First-principles data

AuCu2Zn (P4/mmm); DFT-r2SCAN; a-axis lattice constant: 3.815 Å; crystal density: 11.96 g/cm³; average nearest-neighbor distance: 2.663 Å
C2N4TaZr5 (P-6m2); DFT-PBEsol; ΔEf: -1.41 eV atom⁻¹
B1 AlN, -1.2% (001) biaxial strain; PET-OMat-S (machine-learned potential); volume per atom: 8.3 Å³/atom [expt.: unstrained AlN (P63mc): volume 10.43 Å³/atom (diffraction)]
PdTe4Ti (P-3m1); rSCAN; ΔEf: -0.55 eV atom⁻¹
MgZn3Se2Te2 (P3m1), -1.2% biaxial strain in the (0001) plane; DFT-PBEsol; E_strain: 2.320 meV/atom; average in-plane stress (tensile positive): -1.202 GPa
Au4SnSiBi4 (Pm), +1.5% biaxial strain in the (001) plane; DFT-HSE06; density of states N(E) averaged over approximately EF ± 0.2 eV: 0.307 states/eV per atom; average in-plane stress (tensile positive): 0.619 GPa
MoNiSi2 (P4/nmm); PET-OMat-S (machine-learned potential) (remark: without LO-TO splitting); highest phonon wavenumber at q = 0 (without LO–TO splitting): 426 cm^-1
Al2At2SeTe (P-1); DFT (LDA); volume per atom: 34.1 Å³/atom
WC-type NV (P-6m2); DFT-r2SCAN; ΔEf: -1.36 eV atom⁻¹ [expt.: NV (Fm-3m): formation enthalpy -217.2 kJ/mol (298 K)]
ScWO4 (Cmmm); DFT-r2SCAN; volume per atom: 11.6 Å³/atom
Ca2CdO3 (P-3m1); DFT (LDA) (remark: without LO-TO splitting); highest phonon wavenumber at q = 0 (without LO–TO splitting): 506 cm^-1
Mg2SeTe (I-42d); DFT-PBEsol; ΔEf: -1.01 eV atom⁻¹